| Formula | Space group | System | observed | Functional | Remark | Result |
|---|---|---|---|---|---|---|
| MgGeN2 | P3m1 | +3% uniaxial strain along [0001], other dimensions held | - | TPSS | - | total energy per atom referenced to zero strain 5.186 meV per atom; uniaxial stress (+ tensile, − compressive) 7.909 GPa |
| rhombohedral perovskite BiAlO3 | - | ε_[0001] = -1.2%, uniaxial | - | GLLB-SC | doubtful: the k-points may have missed a band edge, or a crossing of bands | harmonic mean of the directional hole effective masses 1.749 m0 |
| cubic YHF | F-43m | external pressure of 12 GPa | - | optB86b-vdW | - | near-Fermi-level density of states (DOS, window half-width ≈ 0.2 eV) 0.371 states/eV per atom; mean carrier speed at the Fermi energy 4.717 10⁵ m/s |
| PbSiSb2 | R3m | at 2 GPa | - | rev-vdW-DF2 | - | atomic volume 29 Å3/atom |
| tetragonal manganese(II) telluride | I-4m2 | - | MnTe (P63/mmc): bulk modulus 54 GPa | CHGNet 0.3.0 (machine-learned potential) | doubtful | bulk modulus B0 32 GPa |
| MgCdSn2O4 | P3m1 | - | - | SevenNet-0 (machine-learned potential) | without LO-TO splitting | ω_max(Γ) 454 cm⁻¹ |
| rhombohedral InBSb2 | R3m | - | - | DFT-LDA | - | E_f 0.4 eV atom⁻¹ |
| orthorhombic vanadium(III) oxide chloride | Pmmn | (001) biaxial strain, ε = -0.8% | unstrained VOCl (Pmmn): volume 16.44 Å³/atom (diffraction) | rev-vdW-DF2 | - | atomic volume 16 Å3/atom |
| tetragonal CdHgS2 | P-4m2 | ε_[110] = +1%, uniaxial | - | DFT (PBEsol) | - | cell parameter a 4.162 angstrom; c 5.818 angstrom; ρ_calc 6.215 g/cm3; average nearest-neighbor distance 2.534 angstrom; shortest Cd nearest-neighbour distance 2.529 angstrom; longest Cd–X distance (X = first-shell neighbor) 2.529 angstrom |
| tetragonal lithium metaarsenite | P4mm | lattice fixed to that of LiSbO2 | - | HSE06@PBE | - | computed bandgap energy 2.2 eV |
| tetragonal Rh3PtNi2Al6 | P4mm | - | - | r²SCAN+rVV10 | - | near-Fermi-level density of states (DOS, window half-width ≈ 0.4 eV) 0.367 states/eV per atom |
| cubic strontia | Fm-3m | lattice fixed to that of BaO | unstrained SrO (phase not stated): electron mass 0.54 m_e (600 to 700 K, Hall mobility) | r2SCAN meta-GGA | - | effective mass of electrons 0.33 m0 |
| Ni | Im-3m | - | - | r2SCAN meta-GGA | - | near-Fermi-level density of states (DOS, window half-width ≈ 0.2 eV) 1.640 states/eV per atom; mean carrier speed at the Fermi energy 3.275 10⁵ m/s |
| Sc4In3N7 | R-3m | R-3m order with 29% unlike pairs | - | PW91 | - | computed bandgap energy 1.0 eV |
| rhombohedral elemental silver | R-3m | - | - | revPBE | doubtful | mean carrier speed at the Fermi energy 13.21 10⁵ m/s |
| monoclinic GeSi2 | Cm | ε_[100] = +1%, uniaxial | - | DFT (PBEsol) | - | atomic volume 21 Å3/atom |